crystal  symmetry  functional  cell volume per atom [A^3/atom]  expt.
alpha-Cu3V2O8  P-1  r2SCAN+U  12.0  volume = 11.98 Å³/atom (diffraction)
2H-cuprous chromite  -  r2SCAN+U  10.9  volume = 10.92 Å³/atom (diffraction)
LuSbO4  P21/c  DFT-r2SCAN  12.1  -
TaW₇  #123  DFT-r2SCAN  16.2  -
Ag6Zn7  I4/mmm  DFT-PBEsol  15.0  -
Li₂Ba₂In  #127  DFT-r2SCAN  34.0  -
smithsonite (zinc carbonate)  -  DFT-r2SCAN  9.3  volume = 9.39 Å³/atom (diffraction)
ZnIn2TeSe3  P2/m  r2SCAN+rVV10  28.0  -
Nb₂O₂(Se₂O₅)(SeO₃)₂  #7  DFT-r2SCAN  14.6  -
Sc₂SiCl₂  #166  r2SCAN+D4  22.2  -
BeGeN₂  #122  r2SCAN+U  9.2  -
TiMoN2  Pmmn  r2SCANh  9.6  -
PrAl₂Si₂  #164  DFT-r2SCAN  21.3  -
zinc orthostannate  #91  DFT-HSE06  11.6  -
In2AsP  P-4m2  DFT-r2SCAN  27.1  -
LiTiGa₆  #123  DFT-r2SCAN  15.9  -
raspite (lead tungstate)  #14  r2SCAN+rVV10  14.8  volume = 14.89 Å³/atom (diffraction)
MgHg₃S₄  #215  DFT-r2SCAN  25.1  -
LuFe₄B  #191  DFT-r2SCAN  12.7  -
Y₃InN₂  #194  DFT-r2SCAN  18.9  -
Sc₂MoO₆  #136  r2SCANh  11.6  -
NdCoGa₅  #123  DFT-r2SCAN  17.8  -
Sr₂Ca₃Bi₄  #14  r2SCAN+rVV10  33.6  -
AgAlSnTe₄  #82  DFT-HSE06  34.0  -
NiAs-type beryllium selenide  -  DFT-r2SCAN  14.8  -
Ti₃Sn₂O₁₀  #35  DFT-r2SCAN  11.1  -
HfPdCu  #107  DFT-r2SCAN  15.9  -
MgMnF₅  #2  r2SCAN+U  12.4  -
bismuth selenochloride  #62  r2SCAN+rVV10  26.6  -
Ca2AlGe3  Pnma  DFT-r2SCAN  22.9  -
Be(OH)2  P212121  HSE06+D3  7.1  volume = 7.36 Å³/atom (50 K, diffraction)
Al₇C₃N₃  #186  DFT-r2SCAN  11.1  volume = 10.99 Å³/atom (diffraction)